At the r²SCAN level, AgAs$_{15}$O$_{40}$ [C2, #5] shows a formation energy of -1.08 eV per atom.
At the r²SCAN level, SrHfSnS$_{5}$ [P2$_{1}$/c, #14] shows a magnetic moment of 0.00 μB per atom.
At the HSE level, BiS$_{2}$ [Cmc2$_{1}$, #36] shows a calculated least direct gap of 1.52 eV.
At the the RPA on a reaction (on r²SCAN's orbitals) level, Sr2FeH6 [Fm-3m] (reaction: release_H2) shows an energy to give off H2 by the RPA of 0.95 eV per molecule.
At the r²SCAN+rVV10 level, Ru$_{3}$P$_{4}$ [C2/c, #15] shows a formation energy of -0.45 eV per atom.
At the r²SCAN level, CoZn$_{2}$In [Cmmm, #65] shows a density of 7.49 g/cm³, an energy above competing phases of 60 meV/atom, a cohesive energy of 2.51 eV/atom and a states at Fermi level of 0.17 per eV per atom.
According to r²SCAN, Cs$_{2}$AgAu [Fm$\bar{3}$m, #225] has a density of 5.77 g/cm³, an energy above competing phases of 66 meV/atom and a cohesive energy of 2.03 eV/atom.
According to r²SCAN, MnCoB$_{2}$ [Pmma, #51] has a volume of 8.1 Å³ per atom.
At the r²SCAN level, Tl$_{4}$O(CO$_{3}$) [P$\bar{1}$, #2] shows a magnetic moment of 0.00 μB per atom.
According to HSE, Cs$_{2}$NiAs$_{2}$ [Cmcm, #63] has a calculated band gap of 1.57 eV.
At the HSE level, MgRu$_{2}$O$_{6}$ [P$\bar{3}$1m, #162] shows a calculated least direct gap of 2.03 eV, a density of 5.44 g/cm³ and an energy above competing phases of 41 meV/atom.
According to r²SCAN, Ni$_{2}$CuC$_{2}$ [P$\bar{3}$m1, #164] has a formation energy of 0.27 eV per atom.
According to r²SCAN, Ag$_{2}$Zn$_{2}$SiO$_{5}$ [C2, #5] has a formation energy of -1.56 eV per atom.
At the HSE level, CuFe$_{2}$GeC$_{2}$O$_{4}$F$_{12}$ [Pmna, #53] shows a calculated band gap of 4.66 eV.
At the r²SCAN+U level, NiO [Fm-3m] shows a density of 6.78 g/cm³. When it is measured, the density is 6.809 g/cm³ (bunsenite, X-ray).
According to r²SCAN, CaNi$_{3}$Se$_{4}$ [Imm2, #44] has a largest atomic moment of 1.18 μB, a magnetisation of 0.00 T and a size of the spin polarisation at Fermi level of 0.00 %.
At the r²SCAN+U level, MnFeO$_{3}$ [P$\bar{1}$, #2] shows a formation energy of -1.84 eV per atom.
According to r²SCAN, monoclinic LiVO3 [C2/c] has a formation energy of -2.53 eV per atom.
At the r²SCAN level, SrTiC [C2/m] shows a density of 2.91 g/cm³, an energy above competing phases of 243 meV/atom, a cohesive energy of 5.11 eV/atom and a states at Fermi level of 0.39 per eV per atom.
According to r²SCAN, Nb5Si3 [I4/mcm] has a volume of 16.1 Å³ per atom. As measured, Nb5Si3 (I4/mcm) has a volume of 15.91 Å³/atom (diffraction).
According to r²SCAN, the (10-10) surface of Cd3NiCr8S16 [P63mc] has a surface energy of 0.95 J/m².
At the r²SCAN level, ZrNiSi [F$\bar{4}$3m, #216] shows a volume of 16.2 Å³ per atom.
According to r²SCAN, a Cu$_{2}$Ge$_{3}$O$_{8}$(100) slab [C2/m, #12] has an ionization energy of 6.21 eV.
According to r²SCAN+U+rVV10, Sn$_{2}$VO$_{6}$ [Pmn2$_{1}$, #31] (remark: the magnetic order is undecided) has a largest atomic moment of 0.81 μB, a magnetisation of 0.11 T and a lead of parallel spins over the best other order of 0.0 meV per magnetic atom.
At the r²SCAN level, Sr$_{4}$CoN$_{3}$ [C2/m, #12] shows a formation energy of -0.61 eV per atom.
According to r²SCAN, Ca4AuSb3 [P63/mmc] has a magnetic moment of 0.00 μB per atom.
According to r²SCAN, a FeNi$_{3}$Ge$_{3}$As(011) slab [Pm, #6] has a surface energy of 1.24 J/m².
According to r²SCAN, Rh$_{2}$FeGa [Cmcm, #63] has a volume of 13.4 Å³ per atom.
At the spin-polarised G0W0@HSE06 level, NiGeO3 [R-3] shows a margin from the conduction edge up to the lowest empty d level by G0W0 from HSE06 of 0.97 eV.
At the r²SCAN+rVV10 level, YAu$_{3}$S$_{3}$ [Im$\bar{3}$, #204] shows a magnetic moment of 0.00 μB per atom.
At the r²SCAN level, cubic In$_{2}$O$_{3}$ (without spin polarization) shows a volume of 13.1 Å³ per atom. Measurements on In2O3 (Ia-3) find a volume of 12.94 Å³/atom (diffraction).
According to r²SCAN, SrRu$_{3}$O$_{9}$ [P$\bar{3}$m1, #164] has a magnetic moment of 0.00 μB per atom.